Ni(NO3)2·6H2O (P-1): calculated and measured properties

### Formation energy
| source | value | notes |
|---|---|---|
| r2SCAN+U+rVV10 | -0.944 eV/atom | calculated |
| measured | -528.6 kcal/mol for Ni(NO3)2(H2O)6, or -0.849 eV/atom | formation enthalpy, 298 K |
| measured | -2223 kJ/mol for Ni(NO3)2(H2O)6, or -0.8533 eV/atom | formation enthalpy, 298 K |

### Volume
| source | value | notes |
|---|---|---|
| r2SCAN+U+rVV10 | 8.17 Å³/atom | calculated |
| measured | 8.61 Å³/atom | 100 K, diffraction |
| measured | 8.88 Å³/atom | diffraction |
| measured | 8.88 Å³/atom | 295 K, diffraction |

### Density
| source | value | notes |
|---|---|---|
| r2SCAN+U+rVV10 | 2.19 g/cm³ | calculated |
| measured | 2.05 g/cm³ | triclinic, 298 K |
| measured | 2.06 g/cm³ | 287 K |
| measured | 2.02 g/cm³ | 288 to 293 K, flotation |
| measured | 2.1 g/cm³ | - |